Task: estimate the DD-PBE0 result for sulphur dioxide (SO2) in Aea2.
Answer: computed band gap 6.27 eV

Task: estimate the LDA result for Ca3MgZn2N2P2 in Pm (remark: doubtful: it includes the strain energy of another functional's geometry).
Answer: formation energy -0.91 eV/atom

Q: What does MACE-MPA-0+D3(BJ) (machine-learned potential) give for silane (SiH4) in I-43m ((111) in-plane biaxial strain of -2.4%, no out-of-plane cell relaxation)?
A: The energy relative to the unstrained cell is 1.150 meV/atom and the mean in-plane stress, positive in tension is -0.680 GPa.

Q: What does PET-MAD-S 1.6 (machine-learned potential) give for intermetallic Zr3Au2In in P4/mmm?
A: The formation energy is -0.47 eV/atom.

Task: estimate the r²SCAN+rVV10 result for intermetallic NiAuSn8 in C222.
Answer: density of states within about 0.2 eV of the Fermi level 0.370 states/eV per atom

Q: What does r²SCAN give for intermetallic PdAuCu3 in C2/c (+3% [010]/[100] shear strain)?
A: The mean distance to the nearest neighbour is 2.573 Å, the shortest distance from Cu to its first shell of neighbours is 2.514 Å and the longest distance from Cu to its first shell of neighbours is 2.819 Å.

Task: estimate the PET-OMAD-S (machine-learned potential) result for manganese (Mn) in P6_3/mmc (15 GPa).
Answer: volume 9.8 Å³/atom
Experimentally, Mn (I-43m) at ambient pressure has a volume of 12.21 Å³/atom (298 K, diffraction).

Task: estimate the GW (G₀W₀@r²SCAN) result for SnBr2 in Pnma (+3% uniaxial strain along [001]).
Answer: computed smallest direct gap 3.544 eV
Experimentally, unstrained SnBr2 (Pnma) has a band gap of 3.5 eV (single crystal, 300 K, optical absorption).